Calculated properties

Experiment gives GeBr4 (P21/c) a volume of 34.68 Å³/atom (93 K, diffraction). PET-OMat-S+D3(BJ) (machine-learned potential) gives GeBr4 (I-42m) a cell volume per atom of 35.2 Å³/atom.
DFT-PBEsol predicts that GaAl2PSb2 (P3m1) has a cell volume per atom of 26.2 Å³/atom.
DFT-r2SCAN gives Ta3NbN4O4 (Cm) a cell volume per atom of 13.5 Å³/atom.
DFT-r2SCAN predicts that Sr2Al2Si2PN5 (P1) has a cell volume per atom of 13.8 Å³/atom.
In the lab, NbS (P-6m2) shows a = 3.32, c = 3.23 Å (WC type, S-poor, in equilibrium with Nb, X-ray powder diffraction). DFT-r2SCAN gives NbS (P-6m2) a cell parameter a of 3.300 angstrom, a c lattice constant of 3.310 angstrom, a ρ of 6.650 g/cm³, a mean nearest-neighbor separation of 2.523 angstrom and a mean interatomic distance between niobium and its 6 nearest neighbouring atoms of 2.523 angstrom.
DFT-PBEsol gives ordered AlAs0.8Sb0.2 (I-4) a mh* (harmonic average over directions) of 0.222 mₑ, a GH of 36.79 GPa, a Hill-averaged Young's modulus of 93.49 GPa, an elastic tensor component C11 of 109.3 GPa and an elastic tensor component C12 of 42.98 GPa.
DFT-HSE06 predicts that TiRu2Sb (P4/mmm) has a calculated band gap of 0.00 eV.
GFN1-xTB (tight binding) gives In5NP3As (Imm2) (-3% uniaxial strain along [100], other dimensions held) (remark: without LO-TO splitting) a highest phonon wavenumber at q = 0 (without LO–TO splitting) of 398 cm-1.
DFT-r2SCAN gives Ga5P3AsSb (R3m) a calculated Eg^dir of 0.204 eV.
optB88-vdW predicts that Mg3TaN3 (Cmcm) (+2% biaxial strain in the (100) plane) (remark: doubtful: the gap is so narrow that the bands may be crossed or inverted) has a calculated band gap of 0.14 eV.
DFT-HSE06 gives ordered Si0.5Ge0.5 (Amm2) (+3% shear strain between [100] and [001]) a lowest zone-centre optic mode frequency (negative when imaginary) of 75.50 cm-1.
MACE-MPA-0 (machine-learned potential) predicts that Hf2ZrGa3Al6 (Fmmm) has a cell volume per atom of 17.0 Å³/atom.
PET-OMat-S (machine-learned potential) gives Ti3Te2Se (R32) an incompressibility of 96 GPa.
OFR2 gives Nb2GaSb3 (P-4m2) a near-Fermi-level density of states (DOS, window half-width ≈ 0.2 eV) of 0.286 states/eV per atom.
rVV10 gives TeSe3O8 (Ama2) (-1% uniaxial strain along [010]) a cell volume per atom of 15.4 Å³/atom.
DFT-HSE06 predicts that rock-salt HfN (Fm-3m) (-1.2% uniaxial strain along [111]) has a near-Fermi-level density of states (DOS, window half-width ≈ 0.2 eV) of 0.262 states/eV per atom, a mean carrier speed at the Fermi energy of 12.39 10⁵ m/s, a strain energy per atom of 1.535 meV/atom and a uniaxial stress (tension positive) of -3.856 GPa.
DFT-PBEsol gives In2Al4P5As (P3m1) an incompressibility of 77 GPa.
DFT-r2SCAN gives Mg2Au4Se5S3 (P1) (remark: doubtful) a mh* (harmonic average over directions) of 0.911 mₑ.
DFT-PBEsol predicts that Zr8Co3Ni (P422) has a near-Fermi-level density of states (DOS, window half-width ≈ 0.4 eV) of 1.188 states/eV per atom, a GH of 27.20 GPa, a Hill-averaged Young's modulus of 76.20 GPa, a highest phonon frequency at q = 0 for the cell used in the calculation of 218.9 cm-1, a ΔH_mix relative to Zr2Co (I4/mcm) and Zr2Ni (I4/mcm) of -0.150 meV/atom and a Hill-averaged Poisson ratio of 0.401.
DFT-PBEsol predicts that Nb (Im-3m) (-1% biaxial strain in the (001) plane) has a (ρλ)_ab of 3.774 10⁻¹⁶ Ω m², a c-axis resistivity scaling figure of merit (ρ0λ) of 3.844 10⁻¹⁶ Ω m², a strain energy per atom of 2.955 meV/atom and a half-trace of the in-plane stress tensor (compression negative) of -2.706 GPa.
HSE12s gives BaRh2Sn (R-3m) a cell volume per atom of 24.3 Å³/atom.
r²SCAN+SOC predicts that Na2TlPSe4 (I-42m) (at 2 GPa) has a cell volume per atom of 26.2 Å³/atom.
DD-PBE0 gives K3Cu3P2 (R-3m) (at 2 GPa) a calculated Eg^dir of 2.153 eV.
DFT-PBEsol predicts that CaCoS2O8 (C2/m) has a largest atomic spin magnetic moment of 2.543 Bohr magnetons.